{"compound": "beta-aluminum titanate", "system": "Te_Al, 1 in every 12 substituted", "method": "DD-r²SCANH", "remark": "doubtful", "computed widest gap in the density of states around E_F [eV]": 2.760}
{"compound": "rhombohedral germanium telluride", "system": "Cd_Ge, 1 in every 16 substituted", "method": "DD-RSH-CAM", "computed widest gap in the density of states around E_F [eV]": 0.342, "computed E_LUMO − E_HOMO [eV]": 0.342, "lab value": "undoped GeTe (R3m): optical gap 0.8 eV (crystalline, approximate absorption edge, probably Burstein-shifted above the true gap)"}
{"compound": "delafossite ScCuO2", "space_group": "R-3m", "system": "Ti_Sc, 1 in every 13 substituted", "method": "r2SCAN meta-GGA", "remark": "doubtful: the run may have ended in a false, metastable or unconverged electronic or spin state", "computed widest gap in the density of states around E_F [eV]": 1.922, "computed E_LUMO − E_HOMO [eV]": 0.000, "lab value": "undoped ScCuO2 (3-layer polytype, R-3m): optical gap 3.88 eV (powder, UV-vis absorption spectra)"}
{"compound": "SrLaAgSe3", "space_group": "C2/m", "system": "Hf substituting for La, 1 in 6", "method": "DFT (PBEsol)", "computed widest gap in the density of states around E_F [eV]": 0.736, "computed E_LUMO − E_HOMO [eV]": 0.000}
{"compound": "cubic K3Bi", "space_group": "Fm-3m", "method": "HSE06 hybrid DFT", "computed widest gap in the density of states around E_F [eV]": 0.729, "computed E_LUMO − E_HOMO [eV]": 0.729}
{"compound": "manganese(II) fluorosulfate (MnS2O6F2)", "space_group": "P-3", "method": "HSE06 hybrid DFT", "computed widest gap in the density of states around E_F [eV]": 6.111, "computed E_LUMO − E_HOMO [eV]": 6.111, "largest local spin magnetic moment μ_spin [Bohr magnetons]": 4.633}
{"compound": "MgHgS2", "space_group": "P1", "system": "Cd substituting for Mg (site 1 of 2), 1 in 8", "method": "r²SCAN-L", "computed widest gap in the density of states around E_F [eV]": 1.224, "computed E_LUMO − E_HOMO [eV]": 1.224}
{"compound": "In4Al2P5Sb", "space_group": "P1", "method": "HSE06 hybrid DFT", "computed widest gap in the density of states around E_F [eV]": 1.347, "computed E_LUMO − E_HOMO [eV]": 1.347}
{"compound": "barium hafnium oxide (Ba6HfO8)", "space_group": "Fm-3m", "method": "DD-r²SCANH", "computed widest gap in the density of states around E_F [eV]": 4.635, "computed E_LUMO − E_HOMO [eV]": 4.635}
{"compound": "nickel stannate (NiSnO3)", "space_group": "R3c", "system": "Cu_Ni, 1 in every 8 substituted", "method": "PBEsol+U", "computed widest gap in the density of states around E_F [eV]": 0.960, "computed E_LUMO − E_HOMO [eV]": 0.000}
{"compound": "Ba2CuO2F", "space_group": "R-3m", "method": "HISS", "computed widest gap in the density of states around E_F [eV]": 4.501, "computed E_LUMO − E_HOMO [eV]": 4.501}
{"compound": "In3Ga2AlP6", "space_group": "Pm", "system": "neutral Ga vacancy (site 2 of 2), 24-atom cell", "method": "DFT-LDA", "remark": "doubtful: the moment doesn't fit the electron count, so bands are partly filled on this k-mesh", "computed widest gap in the density of states around E_F [eV]": 0.625, "computed E_LUMO − E_HOMO [eV]": 0.000}
{"compound": "ordered Hf0.5Zr0.5S0.5Se1.5", "space_group": "P-3m1", "system": "S_Se^{×} (site 3 of 3), 48-atom supercell", "method": "BEEF-vdW", "computed widest gap in the density of states around E_F [eV]": 0.385, "computed E_LUMO − E_HOMO [eV]": 0.385}
{"compound": "1T-platinum disulfide", "system": "Sb_S, 5.56% Sb-doped", "method": "r²SCAN+rVV10+SOC", "computed widest gap in the density of states around E_F [eV]": 0.271, "computed E_LUMO − E_HOMO [eV]": 0.000, "lab value": "undoped PtS2 (P-3m1): band gap 0.7 eV (powder, quoted from Hulliger)"}
{"compound": "K2TeBr4I2", "space_group": "C2/m", "system": "V_K^{×}, 36-atom supercell", "method": "PBEsol+D3(BJ)", "computed widest gap in the density of states around E_F [eV]": 1.765, "computed E_LUMO − E_HOMO [eV]": 0.000}
{"compound": "barium tungsten oxide (Ba2WO5)", "space_group": "Pnma", "system": "Pb_W, 1 in every 4 substituted", "method": "revM06", "computed widest gap in the density of states around E_F [eV]": 5.198, "computed E_LUMO − E_HOMO [eV]": 5.198, "lab value": "undoped Ba2WO5 (Pnma): band gap 3.9 eV (powder, UV-vis diffuse reflectance)"}